Computed values

Within PBE+D3(BJ), HfSn2Se6 in C2/m is found to have an a of 13.67 angstrom, a unit-cell edge length b of 3.792 angstrom, a lattice parameter c of 9.084 angstrom, a crystallographic density Dx of 6.469 g/cm^3, an average nearest-neighbour interatomic distance of 2.699 angstrom and a β (conventional cell) of 104.0 °.
Within WC, the (11-20) surface of rhombohedral Bi in R-3m (13.7 Å film) is found to have a work function of 3.95 eV. Experimentally, Bi (A7, R-3m) has a work function of 4.36 eV (photoelectric).
The (010) surface of gallium(III) telluride in Cc (12.9-Å-thick slab) was studied in PBEsol+D3 (remark: doubtful: it includes the strain energy of another functional's geometry), where its γ_surf equals 0.45 J/m^2.
A two-dimensional crystal of ordered MoS1.5Se0.5 in Cm (layer number N = 1) was studied in HSE06@PBE, where its theoretical band-gap energy equals 2.24 eV. Experiment gives MoS1.5Se0.5 (alloy, P63/mmc) an optical gap of 1.79 eV (1 layer, photoluminescence).